DFT results

According to DFT-HSE06, Ir2RhGa4 (I4/mmm) has a near-Fermi-level density of states (DOS, window half-width ≈ 0.4 eV) of 0.322 states/eV per atom.
At the DFT-PBEsol level, a TiV2(10-10) slab (P63/mmc) (film thickness 8.7 Å) shows a theoretical energy gap of 0.00 eV.
According to r2SCAN+D3(BJ)-ATM, ZrTiAg (P4/nmm) has a near-Fermi-level density of states (DOS, window half-width ≈ 0.2 eV) of 0.757 states/eV per atom.
According to DFT-HSE06, a RuCo2Ni3Al6(100) slab (P2/m) (film thickness 18.1 Å) (remark: doubtful: it includes the strain energy of another functional's geometry) has a surface energy σ of 1.96 J m⁻².
At the DFT-PBEsol level, a (101) surface slab of Zr2Ge (approximately 10 Å thick, with Al on the outermost Ge sites) shows an electron work function of 3.66 eV.
According to mTASK, CoPt3 (P4/mmm) has a net magnetization of 0.83 μ_B/atom. In the lab, Co0.25Pt0.75 (Pm-3m) shows a saturation moment per atom of 0.7 μB.
At the DFT-HSE06 level, MnRh5In4 (P4/mmm) shows a theoretical energy gap of 0.00 eV.
According to DFT-r2SCAN, Pt substituting for Fe in Sc3FeC3 (Cmcm) (1 in 4) has an energy of substitution of -0.24 eV.